According to r2SCAN, α-ZrSi has a mean atomic volume of 17.7 Å3/atom. In experiments on it, the volume is 17.41 Å³/atom (diffraction).
According to SevenNet-l3i5 (machine-learned potential), alpha-Bi (under 4.5 GPa pressure) has a mean atomic volume of 33.4 Å3/atom. Measurements on Bi (R-3m) at ambient pressure find a volume of 35.07 Å³/atom (78 K, diffraction).
At the PET-OMat-S (machine-learned potential) level, V2TiNbSi4 (Pmmm, #47) (ε_biax = +1% in the (010) plane) shows a mean atomic volume of 14.3 Å3/atom.
At the TPSS level, cubic ZrO2 (Fm-3m) shows a mean atomic volume of 11.1 Å3/atom. When ZrO2 (Fm-3m) is measured, the volume is 11.34 Å³/atom (diffraction).
At the vdW-DF-C09 level, AgScBr4 (P2/m, #10) shows a mean atomic volume of 27.4 Å3/atom.
According to SCAN, In3Ni2 (P-3m1, #164) has a mean atomic volume of 17.3 Å3/atom. Measurements on In3Ni2 (P-3m1) find a volume of 17.65 Å³/atom (diffraction).
According to PBE, GaSb-I has a mean atomic volume of 30.0 Å3/atom.
According to PBEsol, WTa2C3 (C2/m, #12) (under uniaxial strain of +1.2% in the [010] direction) has a mean atomic volume of 10.8 Å3/atom.
According to PET-OMat-S (machine-learned potential), ScVNb2O8 (C222) has a mean atomic volume of 13.3 Å3/atom.
At the PET-OMAD-S (machine-learned potential) level, BiVLi2O6 (R3, #146) (ε_biax = -1% in the (0001) plane) shows a mean atomic volume of 10.8 Å3/atom.
At the PET-OMAD-S (machine-learned potential) level, SnPbBa2O6 (P4/mmm, #123) shows a mean atomic volume of 14.9 Å3/atom.
According to PBEsol, CrBO3 (R-3c, #167) has a mean atomic volume of 8.5 Å3/atom. Experiment gives CrBO3 (R-3c) a volume of 8.59 Å³/atom (diffraction).
According to PET-OMAD-S+D3(BJ) (machine-learned potential), GaInS2 (P3m1, #156) has a mean atomic volume of 22.4 Å3/atom.
According to EAM (force field), B2 AlNi (ε_biax = +1.5% in the (111) plane) has a mean atomic volume of 11.6 Å3/atom. Experiment gives unstrained AlNi (Pm-3m) a volume of 11.96 Å³/atom (diffraction).
According to PET-OMat-S (machine-learned potential), gamma-Nb5Si3 has a mean atomic volume of 16.5 Å3/atom. Experiment gives Nb5Si3 (I4/mcm) a volume of 16.03 Å³/atom (diffraction).
At the PET-OMat-S (machine-learned potential) level, AgCuAl (P3m1) (at 3 GPa) shows a mean atomic volume of 14.7 Å3/atom.
According to PBEsol, C16 FeZr2 has a mean atomic volume of 18.0 Å3/atom. Measurements on it find a volume of 19.01 Å³/atom (diffraction).
At the PET-OMat-S (machine-learned potential) level, Mo7Ta (P2/m, #10) shows a mean atomic volume of 16.1 Å3/atom.
According to PBE, LaGdO2S (P3m1) has a mean atomic volume of 18.6 Å3/atom.
According to PBEsol, Fe5Y (P6/mmm, #191) has a mean atomic volume of 13.4 Å3/atom. As measured, Fe5Y (P6/mmm) has a volume of 13.90 Å³/atom (diffraction).
According to PET-MAD-S 1.6 (machine-learned potential), PdPtTe2Se2 (P3m1, #156) (under uniaxial strain of +1% in the [11-20] direction) has a mean atomic volume of 23.4 Å3/atom.
At the PET-OMAD-S (machine-learned potential) level, WMoO6 (P4/nmm) (P4/nmm order with 33% unlike pairs) shows a mean atomic volume of 14.0 Å3/atom.
At the EAM (force field) level, CuCoZr2 (Pm, #6) (under uniaxial strain of -0.75% in the [001] direction) (remark: doubtful: it relaxed to a cell whose proportions differ from the given one's by over 8%) shows a mean atomic volume of 16.2 Å3/atom.
At the PBEsol level, antifluorite K2Te shows a mean atomic volume of 43.7 Å3/atom. As measured, it has a volume of 45.15 Å³/atom (diffraction).